DFT-PBEsol run on Al3NiRu2 (Pmmm, no. 47), +2.25% uniaxial strain along [100], other dimensions held finished: theoretical band gap E_g = 0.00 eV
HSE06@PBE run on AlGaO3 (R32) finished: theoretical band gap E_g = 5.85 eV [experiment: AlGaO3 (alloy, R-3c): band gap = 6.45 eV (film, XPS energy-loss onset)]
DFT-PBE run on Ga2PAs (F-43m) finished: theoretical band gap E_g = 1.25 eV [experiment: GaP0.5As0.5 (alloy, F-43m): band gap = 2.05 eV]
DFT (LDA) run on Ge2Sb2Se2Te3 (Cm, no. 8), +4.5% biaxial strain in the (001) plane, other dimensions held (remark: doubtful) finished: theoretical band gap E_g = 0.00 eV